We ran HSE06 on AlBAs2 (space group Pmn21) and found that its cell volume per atom is 18 Å³ per atom.
When monoclinic ordered Ge0.25Si0.75O2 (space group #12) is calculated with r2SCAN, the cell volume per atom is 8 Å³ per atom.
We ran SevenNet-l3i5 (machine-learned potential) on BaIrSiO6 (space group P312) (+2% uniaxial strain along [11-20]) and found that its cell volume per atom is 14 Å³ per atom.
When HfTiB4 (space group P6/mmm) is calculated with AM05, the cell volume per atom is 9 Å³ per atom.
When Sn3Ge7 (space group R3m) is calculated with r2SCAN+rVV10, the cell volume per atom is 26 Å³ per atom.
When monoclinic nickel metaphosphate (space group #12) is calculated with PET-OMat-S (machine-learned potential), the cell volume per atom is 13 Å³ per atom.
When tetragonal SnGaKS4 (space group #82) is calculated with TM, the cell volume per atom is 27 Å³ per atom.
When A15 Nb3Sb (+1.2% biaxial strain in the (110) plane) is calculated with PET-MAD-S 1.6 (machine-learned potential), the cell volume per atom is 19 Å³ per atom. In the lab, unstrained Nb3Sb (Pm-3n) shows a volume of 18.19 Å³/atom (diffraction).